DFT results

formula, space group, case, functional, remark, result, expt.
cubic NiCu, Pm-3m, -, r2SCAN, -, mean atomic volume 10.9 A^3/atom, -
orthorhombic Ca4N2Se, Cmcm, -, PBEsol, -, formation energy from the elements -1.21 eV atom⁻¹, -
cristobalite-like germanium diselenide, I-42d, -, PET-MAD-S 1.6 (machine-learned potential), -, G_Hill 14.30 GPa; VRH-averaged elastic modulus E 35.05 GPa; elastic stiffness c11 37.60 GPa; elastic stiffness c12 2.66 GPa; elastic stiffness c13 20.58 GPa; elastic stiffness c33 38.90 GPa, "GeSe2 (amorphous): shear modulus 10 GPa, Young's modulus 27.5 GPa"
tetragonal Fe5Ir4, I4/mmm, -, PBEsol+DMFT, not the ground state, largest long-lived d-shell local moment in the paramagnetic state 1.103 μ_B; max. instantaneous d moment 2.101 μ_B; mass enhancement m*/m 2.085, -
monoclinic HfZrGe2O8, Pm, -, PBEsol, -, formation energy from the elements -2.59 eV atom⁻¹, -
triclinic C6H16B2Cl4N2, P-1, -, r²SCAN+D3(BJ), -, me* 1.09 m₀, -
cubic germanium monosulfide, F-43m, -, LDA, -, mean atomic volume 25.9 A^3/atom, GeS (Pnma): volume 20.48 Å³/atom (diffraction)
trigonal Hf3FeCo2, P-3m1, +6.75% shear strain between [11-20] and [1-100], PBEsol, -, DOS within ~0.4 eV of EF 0.798 states/eV per atom; spin polarisation of the electronic states near the Fermi level 8.63 %; maximum atom-resolved spin moment 0.759 μ_B; strain energy per atom 14.39 meV atom⁻¹; shear stress 4.407 GPa, -
Ca5PdAu4, P4/mmm, -, PET-OMAD-S (machine-learned potential), -, elastic stiffness c44 27.96 GPa; VRH Poisson's ratio 0.316; longitudinal sound speed in the polycrystalline material 3.271 km/s; polycrystalline transverse sound velocity 1.696 km/s; ΘD (elastic) 200.6 K, -
tetragonal Cs2PbCl2At2, I4/mmm, -, r2SCAN, -, mass per unit volume 5.013 g/cc; mean NN distance 3.245 angstrom; length of lattice vector a 5.725 angstrom; c 19.48 angstrom; mean bond length between the Pb site and its 4 nearest neighbours 2.863 angstrom, -
C8H18As2O4, C2/m, at 4 GPa, HSE06+D3, -, length of lattice vector a 12.29 angstrom; b lattice parameter 6.426 angstrom; c 7.465 angstrom; mass per unit volume 1.976 g/cc; mean NN distance 1.143 angstrom; smallest first-neighbour distance of arsenic 1.501 angstrom, -
tetragonal CoSnNi6, P4/mmm, -, PBEsol, -, formation energy from the elements -0.08 eV atom⁻¹, -
orthorhombic MgTiAg4, Cmmm, -0.75% uniaxial strain along [100], r2SCAN, -, longest Ag–X distance (X = first-shell neighbor) 2.997 angstrom; mean lateral strain ε_lat 0.167 %, -
C8H18N2O4, C2/m, at 4 GPa, vdW-DF, doubtful, me* 2.33 m₀, -
monoclinic C4H7BrINS2, Cc, -, HSE06+D3, -, theoretical direct band gap 3.668 eV, -
monoclinic MgMnMo2O8, P2, +0.5% biaxial strain in the (010) plane, SevenNet-l3i5 (machine-learned potential), -, mean atomic volume 11.7 A^3/atom, -